DFT results

r²SCAN gives GdPd₂Si₂ (I4/mmm) a net moment of 0.00 μB/atom. r²SCAN predicts that LuYTaVO₈ (P2) has a volume of 11.7 Å³/atom. r²SCAN predicts that Tl₂Cu₂ZrTe₄ (C222) (without spin polarization) has a volume of 30.1 Å³/atom. r²SCAN gives Cs₂ThUO₆ (Fm3̄m) a net moment of 0.00 μB/atom. HSE06 predicts that MgGaSbTe (P3m1) has a calculated least direct gap of 0.53 eV. r²SCAN predicts that Cs3CeF6 (Fm-3m) has a net moment of 0.10 μB/atom. r²SCAN predicts that CsAgTe₂ (I4/mmm) has a net moment of 0.00 μB/atom. r²SCAN gives V₃Mn₄Sb (Im3̄m) a density of 6.84 g/cm³, an energy above competing phases of 70 meV/atom, a cohesive energy of 3.84 eV/atom and a states at Fermi level of 0.31 per eV per atom. HSE06 gives Cu₂PdCl₄ (P4/mcc) a calculated band gap of 1.06 eV. r²SCAN gives YRhBi (P-62m) a volume of 22.2 Å³/atom. r²SCAN gives Cs₃AuO₂ (Ibam) an energy of formation of -1.03 eV/atom. r²SCAN gives CeHfCo₄B₄ (P4/mmm) a calculated band gap of 0.00 eV. r²SCAN+D4 gives zirconium triiodide (C2/m) a net moment of 0.00 μB/atom. r²SCAN gives Th₂Zn₁₇ (R3̄m) a volume of 15.9 Å³/atom. In the lab, it shows a volume of 16.35 Å³/atom (diffraction). PBEsol gives BaIr₄B₄ (P4₂/n) an energy of formation of -0.40 eV/atom. HSE06 predicts that Cd3P2 (Pn-3m) has a calculated band gap of 0.00 eV. In experiments on Cd3P2 (tetragonal, P42/nmc), the band gap is 0.55 eV (low (cryogenic) temperature). rev-vdW-DF2 gives zirconium monobromide (R3̄m) a volume of 24.9 Å³/atom. In experiments on it, the volume is 24.86 Å³/atom (diffraction). HSEsol gives CsAuSb (Cmcm) a calculated least direct gap of 1.64 eV and a density of 6.60 g/cm³. PBE predicts that Eu₂Ir₃PtSi₄ (P4̄m2) has a shear modulus of 89 GPa and a Young's modulus of 219 GPa. r²SCAN+rVV10 gives BaPd2Bi2 (P4/nmm) a density of 9.79 g/cm³, an energy above competing phases of -52 meV/atom, a cohesive energy of 3.94 eV/atom and a states at Fermi level of 0.53 per eV per atom. r²SCAN predicts that Li11Co2N7 (P1) has a calculated band gap of 0.20 eV. r²SCAN predicts that ZrSe2S (Pnma) has a volume of 23.6 Å³/atom. r²SCAN+U, with Eu²⁺ and U = 5 eV predicts that matlockite-type europium fluorobromide has a position of the lowest empty 4f level by r2SCAN+U of 12.5 eV and a position of the highest filled 4f level by r2SCAN+U of 1.8 eV. r²SCAN gives Li2Y2Co15 (C2/m) a volume of 12.8 Å³/atom.